Computed values

Task: estimate the GW (G0W0 from LDA) result for cubic ZrO2 in Fm-3m.
Answer: calculated smallest direct gap 5.222 eV
Experiment gives ZrO2 (monoclinic, P21/c) a smallest direct gap of 5.3 eV (electron energy loss spectroscopy).

Task: estimate the GFN1-xTB (tight binding) result for ordered AgCl0.5Br0.5 in No. 166 (-1.5% isotropic strain within the (0001) plane).
Answer: calculated smallest direct gap 1.811 eV

Task: estimate the HSE06@PBE result for LaYO3 in P3m1 (+0.75% biaxial strain in the (10-10) plane).
Answer: calculated smallest direct gap 6.262 eV

Q: What does DFT (PBEsol) give for GaBN2 in No. 156 (+1.6% (0001) biaxial strain, out-of-plane dimension fixed)?
A: The calculated smallest direct gap is 2.989 eV.

Q: What does HSE06@PBE give for ordered Mg0.5Zn0.5O in No. 6?
A: The calculated smallest direct gap is 3.436 eV.
Experimentally, Mg0.5Zn0.5O (alloy, P63mc) has a band gap of 4.5 eV (film).

Q: What does r2SCAN meta-GGA give for CuAu-ordered GaP0.5As0.5 (with the lattice vectors of Al2PAs)?
A: The calculated smallest direct gap is 1.496 eV.
When GaP0.5As0.5 (alloy, F-43m) is measured, the smallest direct gap is 2.04 eV (polycrystal, 1e+17 carriers per cm³, 300 K, electroreflectance).

Task: estimate the GLLB-SC result for Ag2TaNbO6 in R3 (at 6 GPa).
Answer: calculated smallest direct gap 3.859 eV

Task: estimate the mBJ result for theta-Al2O3 (at 5 gigapascals).
Answer: calculated smallest direct gap 6.928 eV
Experiment gives Al2O3 (hR10, R-3c) at ambient pressure a band gap of 8.7 eV (ceramic, >99% purity).

Q: What does TASK give for ordered Hg0.5Zn0.5Te in No. 186?
A: The calculated smallest direct gap is 0.791 eV.

Q: What does HSE06@PBE give for ordered CdSe0.25Te0.75 in No. 156 (+2% (0001) biaxial strain, out-of-plane dimension fixed)?
A: The calculated smallest direct gap is 0.978 eV.

Q: What does HSE06@PBE give for ordered Ga0.5Al0.5As in No. 156 (with the lattice vectors of GaAlP2)?
A: The calculated smallest direct gap is 2.346 eV.

Task: estimate the DFT (PBEsol) result for HgIn2S4 in Fd-3m.
Answer: calculated smallest direct gap 0.699 eV
Experimentally, it has a smallest direct gap of 1.75 eV (optical reflection).

Q: What does HSE06@PBE give for ordered In0.5Ga0.5AlO3 in No. 146 (at 2.5 gigapascals)?
A: The calculated smallest direct gap is 5.185 eV.

Task: estimate the GW (G0W0 from PBEsol) result for K2Se in No. 225 (with the lattice vectors of K2Te).
Answer: calculated smallest direct gap 3.106 eV

Task: estimate the TPSS result for WMo3S8 in P-6m2 (-2.4% biaxial strain in the (0001) plane, other dimensions held).
Answer: calculated smallest direct gap 1.675 eV

Q: What does GW (G0W0 from LDA) give for rock-salt SrS in Fm-3m?
A: The calculated smallest direct gap is 4.639 eV.
In experiments on it, the smallest direct gap is 4.83 eV (NaCl structure, 2 K, at X).

Task: estimate the HSE06@PBE result for HfSnSe4 in No. 164 (-0.8% isotropic strain within the (0001) plane).
Answer: calculated smallest direct gap 1.648 eV

Task: estimate the DFT-LDA result for Ta2O5 in No. 65 (sheared by +1.5% between the [010] and [100] axes).
Answer: calculated smallest direct gap 2.721 eV
Experimentally, unstrained Ta2O5 (Amm2) has a band gap of 4.0 eV (powder, diffuse reflectance).

Q: What does DFT (PBE) give for Te6O11Br2 in No. 63 (sheared by +3% between the [001] and [010] axes)?
A: The calculated smallest direct gap is 2.541 eV.

Q: What does GW (G0W0 from PBE) give for TeO3 in No. 167 (-4.5% (0001) biaxial strain, out-of-plane dimension fixed)?
A: The calculated smallest direct gap is 3.333 eV.

Task: estimate the PBEsol+D3(BJ) result for ordered MgS0.8Se0.2 in No. 119.
Answer: calculated smallest direct gap 3.102 eV

Task: estimate the HSE06+D4 result for In2GaPAs2 in Cm (-1% biaxial strain in the (001) plane).
Answer: calculated smallest direct gap 1.031 eV

Task: estimate the GW (G0W0 from PBE) result for AlCl3 in C2/m (+1% uniaxial strain along [010], other dimensions held).
Answer: calculated smallest direct gap 7.940 eV

Task: estimate the B3LYP result for PbSnO3 in No. 99.
Answer: calculated smallest direct gap 4.098 eV
In experiments on PbSnO3 (Fd-3m), the band gap is 2.8 eV (powder, UV-vis diffuse reflectance).